When Sr2Ta2O7 (Cmcm) is measured, the band gap is 4.6 eV. hybrid DFT (HSE06) gives Sr2Ta2O7 [Cmcm] a theoretical energy band gap of 4.50 eV.
r2SCAN+U gives Co3Fe2Cl12 (cobalt iron chloride) [P-31m, no. 162] a theoretical energy band gap of 1.85 eV.
hybrid DFT (HSE06) gives NaGa4Br5 [Cmcm] a theoretical energy band gap of 1.86 eV.
hybrid DFT (HSE06) predicts that Zr2CoH5 (zirconium cobalt hydride) [I4cm, no. 108] has a theoretical energy band gap of 0.00 eV.
r2SCAN+rVV10 predicts that NaIO3 [Pnma, no. 62] has a theoretical energy band gap of 4.14 eV.
DFT (r2SCAN) gives intermetallic HoMgIn [P-62m, no. 189] (remark: 4f levels left out) a theoretical energy band gap of 0.00 eV.
In experiments on Ho2S3 (monoclinic, P21/m), the band gap is 2.58 eV. DFT (r2SCAN) gives Ho2S3 [P6322] (remark: 4f levels left out) a theoretical energy band gap of 1.59 eV.
DFT (r2SCAN) predicts that CoFeO3 (cobalt iron oxide) [Pna2_1, no. 33] has a theoretical energy band gap of 0.37 eV.
HSEsol gives double perovskite MgBa2TeO6 a theoretical energy band gap of 4.29 eV.
r2SCAN+rVV10 predicts that Ga2ZrI6 [R-3] has a theoretical energy band gap of 1.28 eV.
hybrid DFT (HSE06) gives scheelite-type NaTcO4 [I41/a] a theoretical energy band gap of 4.21 eV.
hybrid DFT (HSE06) gives RbInSn2Br6 [Pmc21] a theoretical energy band gap of 2.04 eV.
DFT (r2SCAN) gives Be2PO4F [P1, no. 1] a theoretical energy band gap of 7.59 eV.
DFT (r2SCAN) gives intermetallic Th2Co9Ni8 [C2/m, no. 12] a theoretical energy band gap of 0.00 eV.
HSEsol gives Na4SI2 [P-3m1] a theoretical energy band gap of 3.72 eV.
hybrid DFT (HSE06) gives NaGaH4 (sodium gallium hydride) [I4_1/a, no. 88] a theoretical energy band gap of 4.90 eV.